When PdNi<sub>2</sub>Ga (P4/mmm) ((110) in-plane biaxial strain of -0.8%) is calculated with DFT-r2SCAN, the lattice constant a is 3.647 Å, the lattice constant c is 3.681 Å, the density is 9.957 g/cm³, the mean distance to the nearest neighbour is 2.560 Å, the shortest distance from Ga to its first shell of neighbours is 2.560 Å and the longest distance from Ga to its first shell of neighbours is 2.598 Å. We ran DFT-r2SCAN on TaNi<sub>6</sub>Cd (P4/mmm) and found that its lattice constant a is 3.662 Å, its lattice constant c is 7.280 Å, its density is 10.98 g/cm³ and its mean distance to the nearest neighbour is 2.549 Å. When Hf<sub>2</sub>SnS<sub>3</sub>Se<sub>3</sub> (P3m1) ((0001) in-plane biaxial strain of -1.5%) is calculated with r2SCAN+D3(BJ), the lattice constant a is 3.646 Å, the lattice constant c is 18.31 Å, the density is 6.373 g/cm³, the mean distance to the nearest neighbour is 2.594 Å, the shortest distance from S to its first shell of neighbours is 2.531 Å and the longest distance from S to its first shell of neighbours is 2.566 Å. When B2NP (Pmc21) is calculated with DFT-r2SCAN, the lattice constant a is 2.885 Å, the lattice constant b is 5.031 Å, the lattice constant c is 4.784 Å, the density is 3.186 g/cm³, the mean distance to the nearest neighbour is 1.698 Å and the shortest distance from B to its first shell of neighbours is 1.605 Å. We ran DFT-HSE06 on Cs<sub>2</sub>KCo<sub>3</sub>Se<sub>6</sub> (C2/m) ((100) in-plane biaxial strain of +1.2%) and found that its lattice constant a is 6.385 Å, its lattice constant b is 11.26 Å, its lattice constant c is 8.087 Å, its density is 5.689 g/cm³, its mean distance to the nearest neighbour is 2.684 Å and its shortest distance from Se to its first shell of neighbours is 2.435 Å. When SnGeO<sub>4</sub> (I-4m2) (pressurized to 20 GPa) is calculated with DFT-r2SCAN, the lattice constant a is 3.773 Å, the lattice constant c is 9.252 Å, the density is 6.439 g/cm³, the mean distance to the nearest neighbour is 1.872 Å, the shortest distance from O to its first shell of neighbours is 1.825 Å and the longest distance from O to its first shell of neighbours is 2.060 Å. We ran DFT-r2SCAN on Hf<sub>2</sub>PbC (P6<sub>3</sub>/mmc) ((0001) in-plane biaxial strain of +0.75%) and found that its lattice constant a is 3.396 Å, its lattice constant c is 14.53 Å, its density is 13.19 g/cm³, its mean distance to the nearest neighbour is 2.502 Å, its shortest distance from C to its first shell of neighbours is 2.291 Å and its longest distance from C to its first shell of neighbours is 2.291 Å. When unstrained Hf2PbC (P63/mmc) is measured, a = 3.358 Å (powder). We ran DFT-r2SCAN on Hf<sub>2</sub>AlSiGe (Imm2) and found that its lattice constant a is 3.836 Å, its lattice constant b is 7.775 Å, its lattice constant c is 5.735 Å, its density is 9.409 g/cm³ and its mean distance to the nearest neighbour is 2.586 Å. We ran DFT-r2SCAN on SnCSi (Imm2) ((001) in-plane biaxial strain of -1.2%) and found that its lattice constant a is 3.482 Å, its lattice constant b is 3.648 Å, its lattice constant c is 15.97 Å, its density is 5.199 g/cm³, its mean distance to the nearest neighbour is 2.139 Å and its shortest distance from C to its first shell of neighbours is 1.999 Å. We ran DFT-r2SCAN on M'-LuTaO4 (P2/c) (+1.2% biaxial strain in the (100) plane) and found that its lattice constant a is 5.018 Å, its lattice constant b is 5.492 Å, its lattice constant c is 5.296 Å, its density is 9.609 g/cm³, its mean distance to the nearest neighbour is 1.970 Å and its shortest distance from Ta to its first shell of neighbours is 1.871 Å. Experiment gives LuTaO4 (M'-type fergusonite, P2/a, P2/c) a = 5.237, b = 5.424, c = 5.058 Å (ceramic, P2/a setting, powder XRD, on the paper's own axes). Experiment gives unstrained LuTaO4 (phase not stated) a density of 9.75 g/cm³. When CF<sub>5</sub>NS<sub>2</sub> (P-1) (pressurized to 2 GPa) is calculated with r2SCAN+D3(BJ), the lattice constant a is 4.585 Å, the lattice constant b is 6.972 Å, the lattice constant c is 7.401 Å, the density is 2.617 g/cm³, the mean distance to the nearest neighbour is 1.499 Å and the shortest distance from N to its first shell of neighbours is 1.218 Å. Measurements on CF5NS2 (P-1) find a = 4.851, b = 7.407, c = 7.946 Å (single crystal, low-temperature single-crystal X-ray diffraction, on the paper's own axes). We ran DFT-r2SCAN on CuGaSeTe (I2<sub>1</sub>2<sub>1</sub>2<sub>1</sub>) ((100) in-plane biaxial strain of +1.6%) and found that its lattice constant a is 5.714 Å, its lattice constant b is 5.938 Å, its lattice constant c is 11.73 Å, its density is 5.673 g/cm³, its mean distance to the nearest neighbour is 2.488 Å and its shortest distance from Ga to its first shell of neighbours is 2.481 Å. When Ti<sub>2</sub>NbRuAl<sub>4</sub> (Pmmm) is calculated with DFT-r2SCAN, the lattice constant a is 3.939 Å, the lattice constant b is 3.970 Å, the lattice constant c is 7.921 Å, the density is 5.331 g/cm³ and the mean distance to the nearest neighbour is 2.728 Å. When K<sub>2</sub>Li<sub>2</sub>ThO<sub>4</sub> (C2/m) is calculated with DFT-PBEsol, the lattice constant a is 12.23 Å, the lattice constant b is 3.617 Å, the lattice constant c is 8.559 Å, the density is 4.515 g/cm³, the mean distance to the nearest neighbour is 2.165 Å and the β of the conventional cell is 131.0 °. We ran DFT-r2SCAN on Ta2W2Mo (I4mm) and found that its lattice constant a is 3.205 Å, its lattice constant c is 16.10 Å, its density is 16.57 g/cm³, its mean distance to the nearest neighbour is 2.756 Å, its shortest distance from W to its first shell of neighbours is 2.723 Å and its longest distance from W to its first shell of neighbours is 3.275 Å. When ScRuCo2C (P4/mmm) (+1% biaxial strain in the (001) plane) is calculated with DFT-r2SCAN, the lattice constant a is 3.875 Å, the lattice constant c is 4.006 Å, the density is 7.614 g/cm³, the mean distance to the nearest neighbour is 2.111 Å, the shortest distance from Ru to its first shell of neighbours is 2.003 Å and the longest distance from Ru to its first shell of neighbours is 2.003 Å.